crystal, system, measured, method, calculated widest band gap in the vicinity of the Fermi level [eV], calculated gap between the highest occupied and lowest unoccupied levels [eV]
chalcopyrite CuAlS2, "substitutional arsenic impurity at the aluminum site, 1 in 8", undoped CuAlS2 (I-42d): band gap 3.5 eV (optical absorption and thermoreflectance), HSE06, 1.982, 1.982